First-principles data

According to MACE-MPA-0 (machine-learned potential), WC-type HfS (No. 187) has a stiffness matrix element C44 of 106.0 GPa, a ν_H of 0.252, a longitudinal sound speed in the polycrystalline material of 5.368 km s⁻¹, a polycrystalline transverse sound velocity of 3.092 km s⁻¹ and an elastic-constant Debye temperature T_D of 396.4 K. According to r2SCAN meta-GGA, CdHg2SeTe2 (P3m1) has a stiffness matrix element C44 of 11.59 GPa, a ν_H of 0.358, a longitudinal sound speed in the polycrystalline material of 2.934 km s⁻¹, a polycrystalline transverse sound velocity of 1.380 km s⁻¹ and an elastic-constant Debye temperature T_D of 143.5 K. At the PET-OMat-S+D3(BJ) (machine-learned potential) level, ordered MgS0.5Se0.5 (No. 115) shows a stiffness matrix element C44 of 23.12 GPa, a ν_H of 0.364, a longitudinal sound speed in the polycrystalline material of 5.209 km s⁻¹, a polycrystalline transverse sound velocity of 2.408 km s⁻¹ and an elastic-constant Debye temperature T_D of 280.0 K. According to MACE-MPA-0 (machine-learned potential), Hf4ZrN5 (R-3m) has a stiffness matrix element C44 of 147.8 GPa, a ν_H of 0.296, a longitudinal sound speed in the polycrystalline material of 5.989 km s⁻¹, a polycrystalline transverse sound velocity of 3.226 km s⁻¹ and an elastic-constant Debye temperature T_D of 471.4 K. In the lab, GeO2 (P42/mnm) shows a C44 of 161.5 GPa (single crystal, ultrasonics), a Poisson's ratio of 0.26 (tetragonal), a longitudinal speed of sound of 8.56 km/s (rutile, 298 K), a transverse speed of sound of 4.9 km/s (rutile, 298 K) and a Debye temperature of 773.3 K (rutile, 293 K, from elastic constants, Hill average of single-crystal elastic constants, ultrasonic pulse). According to MACE-MPA-0 (machine-learned potential), argutite (GeO2) has a stiffness matrix element C44 of 138.6 GPa, a ν_H of 0.238, a longitudinal sound speed in the polycrystalline material of 7.955 km s⁻¹, a polycrystalline transverse sound velocity of 4.666 km s⁻¹ and an elastic-constant Debye temperature T_D of 721.4 K. At the MACE-MPA-0 (machine-learned potential) level, SnZnPAs (No. 156) shows a stiffness matrix element C44 of 13.70 GPa. According to MACE-MPA-0 (machine-learned potential), ordered Hg0.5Zn0.5S (No. 187) has a stiffness matrix element C44 of 16.89 GPa. At the rVV10 level, ZrSi (No. 225) (on the lattice of ZrAs) shows a stiffness matrix element C44 of 24.10 GPa. At the SevenNet-0 (machine-learned potential) level, CuCaS2 (No. 123) shows a stiffness matrix element C44 of 6.10 GPa and a ν_H of 0.368. According to PET-MAD-S 1.6 (machine-learned potential), GaAuPAs (No. 160) has a stiffness matrix element C44 of 21.87 GPa, a ν_H of 0.347, a longitudinal sound speed in the polycrystalline material of 3.977 km s⁻¹, a polycrystalline transverse sound velocity of 1.927 km s⁻¹ and an elastic-constant Debye temperature T_D of 230.1 K. At the DFT (PBE) level, Fe3Sb (Pm-3m) shows a stiffness matrix element C44 of 77.46 GPa, a ν_H of 0.308, a longitudinal sound speed in the polycrystalline material of 4.729 km s⁻¹, a polycrystalline transverse sound velocity of 2.491 km s⁻¹ and an elastic-constant Debye temperature T_D of 342.8 K. At the SevenNet-0 (machine-learned potential) level, AgYOTe (No. 160) shows a stiffness matrix element C44 of 18.46 GPa, a ν_H of 0.422, a longitudinal sound speed in the polycrystalline material of 2.793 km s⁻¹, a polycrystalline transverse sound velocity of 1.024 km s⁻¹ and an elastic-constant Debye temperature T_D of 126.0 K. Measurements on NbC (Fm-3m) find a C44 of 150 GPa (rock salt, single crystal), a Poisson's ratio of 0.21 (fcc) and a Debye temperature of 637 K (NaCl type, 298 K, diffraction, X-ray Debye-Waller factors). At the DFT (PBEsol) level, rock-salt NbC (No. 225) shows a stiffness matrix element C44 of 172.5 GPa, a ν_H of 0.227, a longitudinal sound speed in the polycrystalline material of 8.758 km s⁻¹, a polycrystalline transverse sound velocity of 5.204 km s⁻¹ and an elastic-constant Debye temperature T_D of 771.2 K. At the MACE-MPA-0+D3(BJ) (machine-learned potential) level, ordered Ga0.5Al0.5As (No. 156) shows a stiffness matrix element C44 of 26.50 GPa, a ν_H of 0.322, a theoretical Vickers hardness (H_v, empirical model) of 5.041 GPa, a longitudinal sound speed in the polycrystalline material of 5.335 km s⁻¹, a polycrystalline transverse sound velocity of 2.736 km s⁻¹ and an elastic-constant Debye temperature T_D of 321.1 K. According to DFT (PBE), B2 RuAl (No. 221) has a stiffness matrix element C44 of 127.5 GPa. According to DFT (PBEsol), ordered PbHf0.5Ti0.5O3 (No. 225) has a stiffness matrix element C44 of 58.06 GPa.